Calculated properties

DFT-LDA gives CaCl2 (No. 225) a mean atomic volume of 23.1 Å3/atom. When CaCl2 (Pnnm) is measured, the volume is 28.09 Å³/atom (diffraction).
DFT (r2SCAN) predicts that L12 SnPt3 ((001) plane strained biaxially by +1%) has a mean atomic volume of 16.4 Å3/atom. In experiments on unstrained SnPt3 (Pm-3m), the volume is 16.00 Å³/atom (diffraction).
rVV10 predicts that B1 TiC ((110) plane strained biaxially by +1.6%) has a mean atomic volume of 10.6 Å3/atom. In experiments on unstrained TiC (Fm-3m), the volume is 10.13 Å³/atom (diffraction).
DFT (PBEsol) predicts that Hg4SeS3 (No. 215) has a mean atomic volume of 26.4 Å3/atom.
DFT (PBEsol) gives NbTiN2 (No. 187) a mean atomic volume of 10.1 Å3/atom.
PET-OMAD-S (machine-learned potential) gives B1 KF (under 5 GPa) a mean atomic volume of 16.6 Å3/atom. Experimentally, KF (Fm-3m) at ambient pressure has a volume of 19.11 Å³/atom (diffraction).
DFT-LDA gives Rb3AgCl4 (Pm-3m) a mean atomic volume of 28.9 Å3/atom.
DFT (PBEsol) predicts that In3P2Sb (Imm2) has a mean atomic volume of 28.2 Å3/atom.
GFN1-xTB (tight binding) predicts that zinc-blende AlAs (F-43m) (-0.75% biaxial strain in the (110) plane) has a mean atomic volume of 21.5 Å3/atom. Experimentally, unstrained AlAs (F-43m) has a volume of 22.67 Å³/atom (diffraction).
DFT (PBEsol) gives Zn2SrSb2 (No. 164) ((0001) plane strained biaxially by +4.5%) a mean atomic volume of 27.8 Å3/atom. When unstrained Zn2SrSb2 (P-3m1) is measured, the volume is 27.06 Å³/atom (diffraction).
DFT (r2SCAN) predicts that Li3As (No. 225) (remark: doubtful) has a mean atomic volume of 14.0 Å3/atom. In experiments on Li3As (P63/mmc), the volume is 16.27 Å³/atom (diffraction).
DFT (PBEsol) gives NiAs-type ScTe (-1.2% uniaxial deformation along [0001]) a mean atomic volume of 24.5 Å3/atom.